Simulation summary

Q: What does PBEsol give for Mg₂Cd₃Se₄Te (Imm2, No. 44)?
A: The calculated smallest direct gap is 0.875 eV.

Q: What does HSE06 give for In₄B₃P₇ (Imm2, No. 44)?
A: The calculated smallest direct gap is 1.139 eV.

Q: What does PBEsol give for Cu₄Zr₂Te₅S (Cm, No. 8) (under biaxial strain of +4.5% in the (001) plane) (remark: doubtful: the gap is so narrow that the bands may be crossed or inverted)?
A: The calculated smallest direct gap is 0.311 eV.

Q: What does ωB97X give for SrHOCl (P6₃mc, No. 186)?
A: The calculated smallest direct gap is 11.15 eV.

Q: What does HSE06 give for Zr₂Pt₂S₃Se₅ (Pm, No. 6)?
A: The calculated smallest direct gap is 0.723 eV.

Q: What does r2SCAN give for Mg₂Cd₂ZnO₅ (Cm, No. 8)?
A: The calculated smallest direct gap is 1.340 eV.

Task: estimate the r2SCANh result for InS (Pnnm) (+3.38% shear strain between [010] and [100]).
Answer: calculated smallest direct gap 2.648 eV and 50th-percentile optical transition energy 5.290 eV
In the lab, unstrained InS (Pnnm) shows a smallest direct gap of 2.45 eV (single crystal, 290 K, electroreflectance).

Task: estimate the PBEsol result for Ag₂MgC₂O₆ (R3̄, No. 148).
Answer: calculated smallest direct gap 1.580 eV

Task: estimate the WC result for Ga₂S₂Te (I4₁md, No. 109).
Answer: calculated smallest direct gap 2.122 eV

Q: What does HSE06 give for Na₉AsTe₃ (Pm3̄m, No. 221)?
A: The calculated smallest direct gap is 1.306 eV.

Task: estimate the DSH result for carbon dioxide (P4₂/mnm, No. 136) (4 GPa).
Answer: calculated smallest direct gap 12.44 eV

Task: estimate the HSE06 result for CaLi₄P₂ (R3̄m, No. 166).
Answer: calculated smallest direct gap 2.815 eV and directionally averaged hole effective mass (harmonic mean) 0.412 m_e

Q: What does PBEsol give for ZnInSiN₃ (Cc, No. 9)?
A: The calculated smallest direct gap is 1.859 eV.

Task: estimate the r2SCAN result for CaPb4Se5 (I4/m).
Answer: calculated smallest direct gap 1.389 eV

Q: What does r2SCAN give for HCdOF (Pmn21)?
A: The calculated smallest direct gap is 2.519 eV.

Task: estimate the GW (G₀W₀@r2SCAN) result for C2H6Zn (P21/c) (at 4 GPa).
Answer: calculated smallest direct gap 6.526 eV